First-principles data

| Crystal | Symmetry | System | Functional | Remark | Result | lab value |
|---|---|---|---|---|---|---|
| the gas-phase dissociation Ni(PF3)3 → Ni(PF3)2 + PF3 | - | - | r2SCAN-D4//ωB97X-D3(BJ) | not checked against measurements | energy required to break the bond at T = 0 K 1.76 eV | - |
| the gas-phase dissociative electron attachment e⁻ + CH4 → CH3⁻ + H | - | - | CCSD(T)//ωB97X-D3(BJ) | not checked against measurements | thermochemical threshold at 0 K 4.38 eV | - |
| gaseous GaMe2(nPr) | - | name: dimethyl(propyl)gallium | B2GP-PLYP-D3(BJ)//ωB97X-D3(BJ) | - | vertical ionization energy 9.00 eV | - |
| polar orthorhombic (Pca21) HfO2 with Ga on 12.5% of the cation sites and Ta on 12.5% of the cation sites | - | stress-free, one quasi-random Hf24Ga4Ta4O64 cell, single domain, axis 1 the long one and 3 along the polarization as counted from fluorite | DFT (LDA) | not checked against measurements | elastic tensor component C11 332 GPa; elastic tensor component C22 381 GPa; elastic tensor component C33 393 GPa; elastic tensor component C23 134 GPa; elastic tensor component C13 99 GPa; elastic tensor component C12 124 GPa | - |
| Al_In + H near the interface of amorphous HfO2 on amorphous In2O3 | - | distance from interface 1 into the amorphous In2O3: 3.0 Å | HISS | one site in one model; a metastable level in HSE06; the glass itself may hold the carrier; the same calculation in HSE06 missed its lab check | thermodynamic charge-state transition energy (+3/+2) measured from the valence band top of amorphous In2O3 2.69 eV | - |
| layered hexagonal AlN doped with 8.33 cat% Cr, held flat | - | fully relaxed Al44Cr4N48 supercell, one special quasi-random structure | HSE06 on r2SCAN+rVV10 geometries | not checked against measurements | valence-band maximum relative to that of the wurtzite phase, aligned at the anions -0.36 eV; CBM relative to wurtzite CBM (aligned at the anions) -0.18 eV | - |
| amorphous InGaZnO4 (cooled at 270 K/ps) | - | O atom (of a hydroxyl; neighbours Ga at 1.92 Å (which has 4 O), Zn at 2.17 Å (4 O), In at 2.19 Å (6 O); H at 0.989 Å; 0.99 Å from the defect) at interstitial H (charge +1; as a hydroxyl; nearest metals Ga at 2.4 Å, Zn at 2.6 Å, Ga at 2.6 Å, In at 2.7 Å and In at 2.7 Å) | LAK on r2SCAN geometries | such values missed their lab check; a learned potential made the glass | ¹⁷O QCC (C_Q) -4.68 MHz; quadrupolar asymmetry 0.54 | - |
| (Al, Ta) co-doped anatase TiO2 (4 Al_Ti + 4 Ta_Ti in 8 f.u.) | - | minimum-energy configuration among those examined, no residual stress, sp. gr. P2/c, anatase parent-cell axes (a ≤ b) | DFT (LDA) | not checked against measurements | lattice constant a 3.745 Å; cell length b 3.745 Å; cell length c 9.572 Å; formula-unit volume 33.56 Å³; maximum deviation from 90° of the angles between lattice vectors 0.1 deg | - |
| amorphous InGaZnO_x (In/Ga/Zn molar ratio 4/2/3) | - | Ga atom (bonded to 4 O; 3.75 Å from the defect) at an O vacancy holding one H (charge -1; as H on metal; the missing O was bonded to 2 In and 2 Zn; nearest metals In at 2.1 Å, Zn at 2.2 Å, Zn at 2.3 Å, In at 2.4 Å and In at 2.8 Å) | LAK on r2SCAN geometries | such values missed their lab check; a learned potential made the glass; it may ionize in a larger cell; metals trap two of the electrons, and in HSE06 such forms are almost never as stable as charge +1 | quadrupole interaction constant C_Q of the ⁷¹Ga nucleus -18.9 MHz | - |
| hydroxylated m-ZrO2(-111) with 4.5 bridging OH/nm² | - | reaction O-H* + MoCl5 → O-MoCl4* + HCl at a full inhibitor layer of trimethoxy(propyl)silane (bound by Si(nPr)(OMe)3 + H* → SiC5H13O2* + CH4O; 2.3 per nm²), 1.33 nm² surface unit cell, gas-phase pressure of 10 Pa | transition-state theory on optB88-vdW//r2SCAN+rVV10 | not checked against measurements; a higher saddle may lie on the way; from a constrained structure, not a true saddle; with estimated vibrations | log10 k_fwd (k_fwd in s⁻¹, adsorbed reactant) at 400 °C -9.0 | - |
| Al-terminated D513 Pd2Al3(0001) with a flat, clean surface | - | terminated with the top layer 1.02 Å above the next ((Pd)) layer, (1×1) surface cell | r2SCAN + Boltzmann transport | this method missed its lab check on pure metals | degree of diffuse electron scattering, 1 - p (0 when purely specular) 0.089; (ρ_film − ρ0)·t/2 for a thick film with two identical surfaces 1.88 μΩ cm nm; fraction of drift momentum lost in electron scattering, 1 - p, before relaxation (0 if specular) 0.093; Δρ·d per surface, thick-film limit, p = 0 21.04 μΩ cm nm | - |
| reaction Ni(CH2CHCH)(Cp)* → Ni(Cp)* + CH2CHCH* on Si-terminated NiSi2(111) | - | - | rev-vdW-DF2 | this method missed its lab check; DFT didn't follow the whole path | forward activation barrier from the adsorbed reactant 0.17 eV | - |
| HfZrO4 | Pc, No. 7 | interstitial N (N_i) diffusion, an ordered alloy, path: the lowest for long-range travel along one line, charge +3 | DFT-HSE06 | a rival form or path lies close; not checked against measurements | lowest principal value of the migration dipole tensor, P_saddle − ⟨P_ground⟩ with the ground state averaged over its orientations (positive when it dilates the lattice) -12.5 eV; ΔP2 (ΔP1 ≤ ΔP2 ≤ ΔP3), principal values of the saddle-point elastic dipole minus the orientation-averaged ground-state dipole, positive = expansive 2.4 eV; largest eigenvalue of ΔPij = Pij(saddle) − ⟨Pij(ground state)⟩ averaged over orientations (positive for lattice expansion) 12.1 eV | - |
| gallium zinc oxide (amorphous, 1 Ga per 1 Zn) | - | O vacancy (charge +1; the missing O was bonded to 2 Ga and 1 Zn; nearest metals Ga at 1.8 Å, Ga at 1.9 Å, Zn at 2.6 Å, Ga at 3.5 Å and Ga at 3.8 Å) | DFT-r2SCAN | not checked against measurements; a learned potential made the glass; this form is never the stable one in HSE06 | standard deviation of the full EPR spectrum due to In, Ga and H hyperfine splittings 56.8 mT; residual In, Ga and H hyperfine-induced ESR width without the dominant nucleus (SD of the full spectrum about its centre) 26.6 mT; normalized participation ratio of the spin density (~160-atom cell) 0.048 | - |
| bond scission of adsorbed CH3C(O)CHC(O)CHO that gives CH3C(O)CHC(O)CO* and H* on copper (111) | - | - | harmonic transition-state theory on RPBE//rev-vdW-DF2 | - | log10 of the forward rate constant in s⁻¹ at 200 °C 9.0; log10 of the forward rate constant in s⁻¹ at 300 °C 9.9; log10 of the forward rate constant in s⁻¹ at 400 °C 10.6; 300 °C reverse rate constant per site at unit coverages, log10(k/s⁻¹) 9.2 | - |
| SiO2/strained-Si0.75Ge0.25(110) (in-plane lattice constant of Si) | - | O atom (bonded to 2 Si at 1.62 Å with an angle of 147°; 1.6 Å from the defect's centre; 1.9 Å into the amorphous SiO2 from the interface) at a Si dangling bond (backed by two O and one Si) (charge 0; spin moment 1 μB; 1.4 Å into the amorphous SiO2 from the interface) in a stack | HSE06 ΔSCF | atoms' shifts narrowly missed their lab check; one small model of the interface; the mean of any spin-split line | ΔBE (O 1s, same atom, with defect minus without) -0.09 eV | - |
| bond scission of adsorbed AlHF that gives AlH* and F* on molybdenum (110) | - | - | r2SCAN+rVV10//rev-vdW-DF2 | the same calculation in rev-vdW-DF2 missed its lab check | forward activation barrier from the adsorbed reactant 1.13 eV | - |
| Mo4P3 | Pnma, No. 62 | - | rev-vdW-DF2 | - | average volume per atom 14.4 A^3/atom | volume = 14.33 Å³/atom (diffraction) |
| α-cristobalite SiO2(101) with single silanols (one OH per surface Si) at 4.9 per nm² | - | reaction O-ZrCl3* + H2O → O-ZrCl2(OH)* + HCl (co-reactant's ligand exchange; following O-H* + ZrCl4 → O-ZrCl3* + HCl; the grafted Zr is bonded to one O and one OH of the surface), surface supercell of 1.63 nm² | r2SCAN+rVV10 | - | transition-state interatomic distance of the H–Cl bond made in the reaction 1.30 Å; transition-state interatomic distance of the Zr–O bond made in the reaction 1.95 Å; d(O–H) at the TS (bond cleaved) 2.02 Å; d(Zr–Cl) at the TS (bond cleaved) 3.02 Å; lower bound on the imaginary mode frequency at the first-order saddle point 91 cm-1 | - |
| AlMe2Cl adsorbed on bare Si(100), with buckled dimers (p(2×2)) | - | coverage 0.85 × 10¹⁴ cm⁻², molecular state | r2SCAN+rVV10 | this method missed its lab check; partly dissociated, with a bond stretched by over 18%; at best metastable, as a reacted form is lower in r2SCAN+rVV10 | energy of adsorption from one-half of an isolated [(CH3)2AlCl]2 molecule -1.26 eV | - |
| amorphous TiO2 with 4.1 OH/nm² | - | reaction C5H7O2* + H2O → Hacac + OH* at a full inhibitor layer of acetylacetone (enol) (bound by Hacac + OH* → C5H7O2* + H2O; 2.0 per nm²), 1.46 nm² surface unit cell, gas-phase pressure of 10 Pa | transition-state theory on HSE06-D3(BJ)//r2SCAN+rVV10 | r2SCAN+rVV10 missed its lab check on layers' densities and losses; one patch of a glass that a learned potential made | kB T² d ln k/dT for the reaction from the adsorbed state at 250 °C 0.69 eV; log10 k_fwd (k_fwd in s⁻¹, adsorbed reactant) at 250 °C 5.5; log10 of the reverse rate constant in s⁻¹ at 250 °C 11.7; Arrhenius activation energy for desorption of the gaseous product at 250 °C 0.74 eV; log10 of the rate coefficient for desorption of the gaseous product in s⁻¹ at 250 °C 11.2; log10 of the reaction probability per impingement at T = 250 °C -5.6 | - |
| two-HF pathway for Si–O cleavage in the SiF3-OSi(OH)3 model of SiO2 in aqueous solution | - | 3 additional explicit water molecules, 1 M preassociated etchant, associative pathway | LC-ωPBE-D3(BJ)/SMD//B3LYP-D4 | this method missed its lab check; the change with temperature is unreliable | per-bond log10 TST rate (rate in s⁻¹) for 1 M preassociated etchant at T = 80 °C 5.0 | - |
| polar orthorhombic Hf0.5Zr0.5O2 with Ti substituting for 12.5% of the cations | - | (111) layer biaxially strained by 0%, one Hf14Zr14Ti4O64 quasirandom cell, no configurational averaging | DFT-PBEsol | not checked against measurements | a 5.230 Å; b-axis length 4.986 Å; c-axis length 5.029 Å | - |
| pristine α-Al2O3(0001) | - | C atom (in C2H6FSi; bonded to 3 H and Si; one of 2 alike) of reacted SiMe3F (split into C2H6FSi (on Al and O) and CH3 (on Al)), θ = 0.73 nm⁻² | HSE06 ΔSCF on r2SCAN+rVV10 geometries | its lab check passed, but had no case like this; other products may be lower | carbon 1s ionisation energy referred to the adsorbate-free surface's vacuum level after calibration against a single measured line 289.55 eV | - |